- MgSc2O4 (Fd-3m): HSE06 hybrid DFT calculated minimum direct band gap 5.72 eV
- gamma-CuMoO<sub>4</sub> (P-1): HSE06 hybrid DFT calculated minimum direct band gap 3.54 eV, density ρ 4.72 g/cm^3, energy relative to the most stable decomposition products 33 meV/atom
- Hg<sub>2</sub>Cd<sub>2</sub>ZnTe<sub>5</sub> (I-4m2): HSE06 hybrid DFT calculated minimum direct band gap 0.88 eV, calculated band gap in the presence of spin-orbit coupling 0.58 eV
- SrAl<sub>2</sub>O<sub>4</sub> (P2<sub>1</sub>): HSE06 hybrid DFT calculated minimum direct band gap 6.10 eV; vs experiment: optical gap 6.5 eV (onset of fundamental absorption in VUV spectra)
- Ca<sub>3</sub>GaAs<sub>3</sub> (Pnma): HSE06 hybrid DFT calculated minimum direct band gap 1.00 eV
- BaNd2ZnO5 (I4/mcm): HSE06 hybrid DFT (remark: 4f levels left out) calculated minimum direct band gap 4.73 eV
- Hf<sub>11</sub>TiO<sub>12</sub>N<sub>8</sub> (Pmm2): HSE06 hybrid DFT calculated minimum direct band gap 2.47 eV, calculated band gap in the presence of spin-orbit coupling 2.45 eV
- LaPdBi (F-43m): r2SCANh calculated minimum direct band gap 1.04 eV, density ρ 9.13 g/cm^3, energy relative to the most stable decomposition products -119 meV/atom
- LaRhS<sub>3</sub> (Pnma): HSE06 hybrid DFT calculated minimum direct band gap 1.27 eV, calculated band gap in the presence of spin-orbit coupling 1.27 eV
- Cd<sub>4</sub>GeS<sub>6</sub> (Cc): HSE06 hybrid DFT calculated minimum direct band gap 2.44 eV, calculated band gap in the presence of spin-orbit coupling 2.43 eV; vs experiment: band gap 2.52 eV, band gap 2.49 eV (single crystal, direct, photocurrent quantum yield spectra)
- Sr<sub>3</sub>ZrSn<sub>12</sub>O<sub>16</sub> (P1): HSE06 hybrid DFT calculated minimum direct band gap 0.81 eV
- c-BN: HSE06 hybrid DFT calculated minimum direct band gap 10.65 eV, density ρ 3.54 g/cm^3, energy relative to the most stable decomposition products 41 meV/atom; vs experiment: density 3.49 g/cm³ (zincblende, ceramic, sintered compact); BN (hexagonal (layered), P63/mmc): smallest direct gap 6.42 eV (film, 300 K, photocurrent excitation spectroscopy)
- Gd3ONSe2 (C2/m): HSE06 hybrid DFT calculated minimum direct band gap 2.77 eV, calculated band gap in the presence of spin-orbit coupling 2.68 eV
- Co<sub>2</sub>SiO<sub>4</sub> (Imma): HSE06 hybrid DFT calculated minimum direct band gap 3.91 eV, density ρ 5.05 g/cm^3, energy relative to the most stable decomposition products 34 meV/atom; vs experiment: density 5.044 g/cm³ (beta (modified spinel), from unit cell)
- GaBr (Cmcm): HSE06 hybrid DFT calculated minimum direct band gap 2.03 eV, calculated band gap in the presence of spin-orbit coupling 1.90 eV
- Tm3Au3Bi4 (I-43d): HSE06 hybrid DFT (remark: 4f levels left out) calculated minimum direct band gap 0.86 eV